Calculated properties

| crystal | space group | system | functional | remark | result | observed |
|---|---|---|---|---|---|---|
| Ga2AlB2N5 | Imm2, No. 44 | at 2 GPa | DFT-LDA | - | theoretical E_g (direct) 2.943 eV | - |
| CaMgZn2Bi2N6 | P1, No. 1 | - | r2SCANh+SOC | - | theoretical band-gap energy 1.0 eV | - |
| TiV2 | Fd-3m | - | r2SCAN+rVV10 | - | theoretical band-gap energy 0.0 eV | - |
| stannite copper cadmium germanium selenide | - | +0.8% uniaxial strain along [100] | HSE12s | - | volume 23 Å^3/atom | - |
| CrAg3S4 | P-43m, No. 215 | - | DFT (PBEsol) | - | elastic modulus C44 6.62 GPa; max. atomic spin moment m_s 1.235 μ_B; Poisson's ratio from the Hill-averaged bulk and shear moduli 0.351; longitudinal wave velocity of the polycrystalline aggregate 3.200 km s⁻¹; speed of sound (shear waves, polycrystal) 1.532 km s⁻¹; θ_D from the mean sound velocity 174.3 K | - |
| Al4As3Bi | Amm2, No. 38 | - | PET-OMAD-S (machine-learned potential) | without LO-TO splitting | highest-frequency Γ mode without LO–TO splitting 353 cm^-1 | - |
| CaMg2CdO4 | Cmmm, No. 65 | - | DFT (PBEsol) | without LO-TO splitting | highest-frequency Γ mode without LO–TO splitting 564 cm^-1 | - |
| zinc-blende aluminum nitride | - | -3% uniaxial strain along [110] | DFT-LDA | without LO-TO splitting | highest-frequency Γ mode without LO–TO splitting 694 cm^-1 | AlN (F-43m): highest zone-centre phonon 646 cm⁻¹ (film, infrared spectroscopic ellipsometry) |
| CaZnPb | P63mc, No. 186 | at 0.5 GPa | SevenNet-l3i5 (machine-learned potential) | - | lowest ω_opt(Γ) (< 0 if imaginary) 58.91 cm^-1 | - |
| Zn2Cu | P4/nmm | -3.6% biaxial strain in the (001) plane, other dimensions held | DFT (r2SCAN) | - | lowest ω_opt(Γ) (< 0 if imaginary) 95.33 cm^-1 | - |
| Ca3GaO | Pm-3m | - | vdW-DF3-opt1 | - | density of states within about 0.4 eV of the Fermi energy 0.588 states/eV per atom | - |
| Zr3S2Se4 | P-3m1, No. 164 | -1% biaxial strain in the (0001) plane | rVV10 | - | total energy per atom referenced to zero strain 2.226 meV atom⁻¹; average in-plane stress (tensile positive) -1.393 GPa | - |
| BiGaF6 | R-3, No. 148 | - | DFT (r2SCAN) | doubtful: it relaxed to a cell whose proportions differ from the given one's by over 8% | lowest ω_opt(Γ) (< 0 if imaginary) 107.8 cm^-1 | - |
| CdCaTe2 | P4/mmm, No. 123 | - | PET-OMAD-S (machine-learned potential) | - | elastic modulus C44 13.91 GPa; Poisson's ratio from the Hill-averaged bulk and shear moduli 0.286; longitudinal wave velocity of the polycrystalline aggregate 3.553 km s⁻¹; speed of sound (shear waves, polycrystal) 1.945 km s⁻¹; θ_D from the mean sound velocity 209.6 K | - |
| CrB-type VB | Cmcm | -1.6% uniaxial strain along [010] | hybrid DFT (HSE06) | - | volume 9 Å^3/atom | unstrained VB (Cmcm): volume 9.16 Å³/atom (295 K, diffraction) |
| ZrPt2Se6 | P-3m1 | at 8 GPa | r2SCAN+D3(BJ) | - | density of states within about 0.2 eV of the Fermi energy 0.141 states/eV per atom | - |
| NbAu | P4/mmm, No. 123 | - | mBEEF | - | density of states within about 0.4 eV of the Fermi energy 0.753 states/eV per atom | - |
| ferroelectric orthorhombic hafnium oxide | - | - | PET-OMat-S (machine-learned potential) | - | volume 11 Å^3/atom | HfO2 (P21/c): volume 11.53 Å³/atom (diffraction) |
| PbZn4SeTe4 | I4/mmm | - | DFT (PBEsol) | - | density of states within about 0.2 eV of the Fermi energy 0.402 states/eV per atom | - |
| ordered Mg0.5Cd0.25Zn0.25O | P-4m2, No. 115 | - | DFT (PBEsol) | - | effective mass of electrons 0.24 m_e | - |
| Ca2Rh3Cu2B4 | Fmmm, No. 69 | - | DFT (PBEsol) | without LO-TO splitting | highest-frequency Γ mode without LO–TO splitting 670 cm^-1 | - |
| Ge3SSe5 | P3m1, No. 156 | - | DFT-LDA | - | density of states within about 0.2 eV of the Fermi energy 0.268 states/eV per atom | - |
| Ti3Au2Ga | P4/mmm, No. 123 | on the lattice of Ti3Pt2Ga | r2SCAN+SOC | - | density of states within about 0.2 eV of the Fermi energy 0.935 states/eV per atom | - |
| ordered In0.375Ga0.625Se0.625S0.375 | P3m1, No. 156 | +0.75% biaxial strain in the (0001) plane | r2SCAN+D3(BJ) | - | out-of-plane strain ε_⊥ for the (0001) orientation -0.498 % | - |